First-principles data

ScYAl2As4 (I4/mmm) by LDA (remark: doubtful: it includes the strain energy of another functional's geometry) → formation energy -0.7 eV/atom
NiPtSi2 (No. 31) by GGA-PBEsol → density of states within about 0.2 eV of the Fermi level 0.290 states/eV per atom
PdZn3 (P-6m2), on the lattice of PdAg3 by GGA-PBEsol (remark: doubtful) → density of states within about 0.2 eV of the Fermi level 0.408 states/eV per atom, mean Fermi velocity 6.740 10⁵ m/s
CdLi (No. 187) by GGA-PBEsol → density of states within about 0.2 eV of the Fermi level 0.415 states/eV per atom, mean Fermi velocity 9.517 10⁵ m/s
Pt2CsSe3 (No. 166), +1% biaxial strain in the (10-10) plane by PET-OMat-S (machine-learned potential) → volume 30 Å³/atom
YBiAl2O6 (R32) by GGA-PBE → formation energy -2.7 eV/atom
ordered Ta0.25Nb0.75N (No. 5), +1.5% shear strain between [100] and [001] by GGA-PBEsol → energy relative to the unstrained cell 2.193 meV/atom, shear stress 4.412 GPa
LiCs2SbI6 (No. 225), at 6 GPa by GGA-PBEsol → lattice constant a 10.99 Å, density 5.784 g/cm³, mean distance to the nearest neighbour 2.912 Å, shortest distance from Cs to its first shell of neighbours 3.887 Å, longest distance from Cs to its first shell of neighbours 3.887 Å, change in volume -19.02 %
Al2InAsP2 (No. 8) by LDA (remark: doubtful: it includes the strain energy of another functional's geometry) → formation energy -0.4 eV/atom
SnPtS4 (C2/m) by PBE+D3(BJ) → formation energy -0.5 eV/atom
W3VS6Se2 (Imm2) by GFN1-xTB (tight binding) → volume 17 Å³/atom
TiMoSi2 (No. 166) by PET-OMat-S (machine-learned potential) → lowest optical phonon at the zone centre (negative if imaginary) 120.2 cm⁻¹
cubic lithium bismuthide (No. 225), -1.2% biaxial strain in the (001) plane by GW (G0W0@PBE) → calculated band gap 0.9 eV [measured: unstrained Li3Bi (Fm-3m): band gap 0.7 eV (thermal gap)]
ZnCdSSe (No. 160), +1% biaxial strain in the (0001) plane by HSE06@PBE → calculated smallest direct gap 1.547 eV [measured: Cd0.5Zn0.5S0.5Se0.5 (wurtzite, P63mc): band gap 2.43 eV (film, 300 K, optical transmission)]
ScIn6BN8 (No. 111) by MACE-MPA-0 (machine-learned potential) → formation energy -0.2 eV/atom
AlGa2Sb3 (No. 156), P3m1 order with 33% unlike pairs by PET-OMAD-S (machine-learned potential) → formation energy -0.1 eV/atom